First-principles data

At the r²SCAN level, Li$_2$ScInTe$_4$ [#43] shows a volume of 26.6 Å³/atom.
At the r2SCANh level, AlB$_2$As$_2$Sb [#156] shows a volume of 18.2 Å³/atom.
According to GGA-PBEsol, Ti$_3$NiPt$_3$Bi$_4$ [#8] has a volume of 21.7 Å³/atom.
According to r2SCAN+rVV10, ordered Sn$_{0.5}$Ge$_{0.5}$Se$_{0.625}$Te$_{0.375}$ [#6] has a volume of 27.5 Å³/atom.
According to rev-vdW-DF2, Sb2SnTe4Se [P1] has a volume of 35.2 Å³/atom.
According to DFT-LDA, Li2BaSrBi2 [C2/m] has a volume of 29.1 Å³/atom.
At the mBEEF level, scheelite-type CaMoO$_4$ shows a volume of 13.5 Å³/atom. Experiment gives it a volume of 12.99 Å³/atom (298 K, diffraction).
According to SevenNet-0 (machine-learned potential), LaSF [P-6m2] has a volume of 20.3 Å³/atom. When LaSF (P4/nmm) is measured, the volume is 19.09 Å³/atom (diffraction).
According to GGA-PBEsol, ordered BaMo$_{0.5}$W$_{0.5}$O$_3$ [#225] (remark: doubtful) has a volume of 13.1 Å³/atom.
At the PET-OMat-S (machine-learned potential) level, Nb$_5$Ru$_6$Pd [#71] shows a volume of 15.9 Å³/atom.
According to GGA-PBEsol, NdSF [#129] has a volume of 17.2 Å³/atom. Measurements on NdSF (P4/nmm) find a volume of 17.76 Å³/atom (diffraction).
At the HSE03+SOC level, CuBSSe [#24] shows a volume of 15.5 Å³/atom.
At the r²SCAN level, Ti6CO2 [Pnnm] shows a volume of 12.4 Å³/atom.
At the rVV10 level, MoSe3 [Cmcm] shows a volume of 25.4 Å³/atom.
At the r²SCAN level, K$_3$GaH$_6$ [#225] shows a volume of 15.3 Å³/atom.
According to SevenNet-0 (machine-learned potential), MgYPd$_4$SnPb [#12] has a volume of 19.2 Å³/atom.
At the r2SCAN+D3(BJ) level, Ca$_2$AuO$_2$Cl [#166] shows a volume of 18.6 Å³/atom.
At the HSE level, ordered Sr$_{0.5}$Ca$_{0.5}$Ag$_2$GeS$_4$ [#16] shows a volume of 22.4 Å³/atom.
At the r²SCAN level, Au$_2$Ag$_3$Zn$_6$ [#12] shows a volume of 16.5 Å³/atom.
According to GGA-PBEsol, SrAuAl$_6$ [#123] has a volume of 20.1 Å³/atom.
According to mBEEF, Ba$_6$Mg$_6$AsP$_5$H$_6$ [#157] has a volume of 21.8 Å³/atom.
At the r2SCAN+D3(BJ) level, Sn3GeS4Se2Te2 [Cm] shows a volume of 26.1 Å³/atom.
According to GGA-PBEsol, Ga [#63] has a volume of 17.9 Å³/atom. Experimentally, it has a volume of 18.68 Å³/atom (257 K, diffraction).
At the SevenNet-0 (machine-learned potential) level, CaPdMnGe2 [I-4m2] shows a volume of 18.7 Å³/atom.
At the PET-OMat-S (machine-learned potential) level, Nb$_4$HgAlC$_2$ [#38] shows a volume of 15.5 Å³/atom.
According to MACE-MPA-0 (machine-learned potential), Cs$_2$UO$_4$ [#139] has a volume of 21.7 Å³/atom.
According to r2SCAN+D3(BJ), ZrTiSnS6 [R3] has a volume of 21.8 Å³/atom.
According to r2SCAN+D3(BJ), YPdZn [#189] has a volume of 19.1 Å³/atom.
According to PET-OMat-S (machine-learned potential), Rb$_2$SrSn$_2$Se$_4$ [#12] has a volume of 34.7 Å³/atom.
According to PET-OMat-S (machine-learned potential), Ba2TiS3Se [Immm] has a volume of 27.0 Å³/atom.
According to HSE, Fr$_2$NaFeCl$_6$ [#225] has a volume of 29.2 Å³/atom.
According to r2SCAN+D3(BJ), Ti$_2$NbGe$_2$ [#127] has a volume of 15.9 Å³/atom.